DFT results

When a neutral N vacancy (next to 2 Hf, 2 Nb and 2 Ti) in HfTiNb2N4 [Pmm2] (32-atom cell, from the pure elements) is calculated with PET-OMat-S (machine-learned potential), the E_form is 2.73 eV.
We ran GLLB-SC on wurtzite cadmium(II) sulfide [P6_3mc] and found that its theoretical energy band gap is 2.31 eV. In experiments on it, the band gap is 2.4 eV (295 K).
When In3GaSbP3 [R3m] is calculated with PBE, the arithmetic mean of the Voigt and Reuss shear moduli is 28.91 GPa, the isotropic Young's modulus in the Voigt–Reuss–Hill (VRH) scheme is 73.56 GPa, the max. Γ phonon freq. (computed cell) is 295.1 cm^-1, the excess enthalpy over a mechanical mixture of P-43m In4SbP3 and P-43m Ga4SbP3 is 13.91 meV atom⁻¹, the ν (Hill average) is 0.272 and the calculated Vickers hardness (empirical relation) is 4.365 GPa.
When the point defect V_Mo⁰ in a sheet of molybdenum(IV) sulfide (36-atom host supercell) is calculated with HSE06, the theoretical largest gap near E_F is 0.703 eV and the theoretical HOMO-LUMO energy gap ΔE_HL is 0.699 eV.
When the point defect As_O in argutite (germanium oxide) (site fraction 1/16) is calculated with PBE, the lattice parameter a is 5.247 Å, the lattice parameter c is 2.817 Å, the ⟨d_NN⟩ (dopant site, 3-fold coordination) is 2.491 Å and the atomic volume change ΔΩ/Ω_0 is 32.35 %.
We ran PET-MAD-S 1.6 (machine-learned potential) on the point defect V_Cd⁰ in CaCdSn [P31m] (27-atom simulation cell, with respect to the elemental phases) and found that its E_form is 1.08 eV.
We ran HSE03 on a sheet of W2S3Te [Pmc21] (1 layer) (remark: doubtful) and found that its valence band maximum below the vacuum level is 5.16 eV.
When the (0001) surface of Ni3Sn-type LaAl3 [P63/mmc] (9.2 Å film) is calculated with WC (remark: doubtful), the work function φ is 3.27 eV.
When the point defect Hg_Al in β-nickel monoaluminide (site fraction 1/16) is calculated with PBE, the energy of substitution is 2.26 eV.
When MgZr2O5 [Cmcm] is calculated with PW91 (remark: doubtful: it includes the strain energy of another functional's geometry), the enthalpy of formation is -3.35 eV atom⁻¹.
We ran PBE on BiNaO6TiZr [Cm] and found that its cell volume per atom is 16.6 Å³/atom.
We ran PBE on Ta substituting for Hf (site 2 of 2) in Hf3ZrO8 [Pmm2] (1 in 6) (remark: doubtful: it includes the strain energy of another functional's geometry) and found that its energy of substitution is 3.45 eV.
We ran PBEsol on a 2D slab of Br2GaNiS2 and found that its work function φ is 5.50 eV.
When a 2D slab of BiI6Sb [R3] (2 layers thick) is calculated with HSE06, the E_vac − E_CBM is 3.81 eV.
When CuScSe2 [I-42d] is calculated with PET-OMat-S (machine-learned potential), the enthalpy of formation is -0.97 eV atom⁻¹.
We ran PBEsol on the point defect W_Hf in epsilon-hafnium dihydride (site fraction 1/16) and found that its density of states N(E) averaged over approximately E_F ± 0.4 eV is 0.249 states/eV per atom.
We ran HSE06@PBE on ordered W0.5Mo0.5S2 [R3m] and found that its theoretical largest gap near E_F is 1.326 eV and its theoretical HOMO-LUMO energy gap ΔE_HL is 1.326 eV. Experiment gives W0.5Mo0.5S2 (R3m) an optical gap of 1.87 eV (nanostructure, 1 layer, 295 K, reflectance contrast).
We ran LDA on Mo4S3Se3Te2 [Pm] and found that its theoretical largest gap near E_F is 0.481 eV and its theoretical HOMO-LUMO energy gap ΔE_HL is 0.481 eV.
We ran PBEsol on a neutral S vacancy (site 2 of 5) in Zn6S5Se [P3m1] (36-atom cell) and found that its average outward movement of the atoms coordinating the defect site is -0.262 Å and its largest displacement magnitude among host-lattice atoms is 0.530 Å.
When the point defect V_Mo⁰ (next to 3 S and 3 Te) in ordered MoS1.5Te0.5 [P3m1] (24-atom host supercell) is calculated with LDA, the largest single-site spin moment (m_max) is 0.000 μ_B.
When KNa4Cl5 [C2/m] is calculated with HSE06@PBE, the theoretical largest gap near E_F is 6.391 eV and the theoretical HOMO-LUMO energy gap ΔE_HL is 6.391 eV.
We ran PBEsol on Mn2O6SnZr [R3] and found that its lattice parameter a is 5.349 Å and its lattice parameter c is 14.28 Å.
We ran PBE on CdPbSSe (11-20) [R3m] (6.0 Å slab) and found that its theoretical E_g (direct) is 1.862 eV.
When a 2D slab of BiSbSnTe4 [R3m] (number of layers: 1) is calculated with LDA, the enthalpy of formation is -0.16 eV atom⁻¹.
When a sheet of GeSSe [P2/m] (5 layers) is calculated with PBE+D3(BJ), the average nearest-neighbor distance ⟨d_NN⟩ is 2.473 Å.
We ran TPSS on barium nickel fluoride [Cmc2_1] and found that its magnetization M is 0.33 μ_B/atom.
When O6Ti3Y [R3] is calculated with optB88-vdW (remark: doubtful: it includes the strain energy of another functional's geometry), the excess enthalpy over a mechanical mixture of R-3c Y2O3 and R-3c Ti2O3 is 75.92 meV atom⁻¹.
When the point defect Sn_Hf (site 1 of 2) in ordered Hf0.5Zr0.5N [P4/nmm] (x_Sn = 25%) is calculated with PBEsol, the density of states N(E) averaged over approximately E_F ± 0.4 eV is 0.274 states/eV per atom.
We ran PBEsol on indium bismuthide [P4/nmm] and found that its density of states N(E) averaged over approximately E_F ± 0.2 eV is 0.274 states/eV per atom and its ⟨v_F⟩ is 6.577 10⁵ m/s.
When the point defect P_S (site 2 of 2) in S2Se2SnTi [P3m1] (x_P = 25%) is calculated with WC, the density of states N(E) averaged over approximately E_F ± 0.4 eV is 0.322 states/eV per atom.
We ran PBEsol on the point defect Ge_As⁰ in a sheet of AsGeSe (24-atom host supercell) and found that its total spin magnetic moment of the cell is 1 μ_B and its largest single-site spin moment (m_max) is 0.198 μ_B.
When a slab model of the (110) surface of indium(III) phosphide (roughly 8 Å in thickness, outermost P sites occupied by Sb) is calculated with RPBE, the valence band maximum below the vacuum level is 4.11 eV.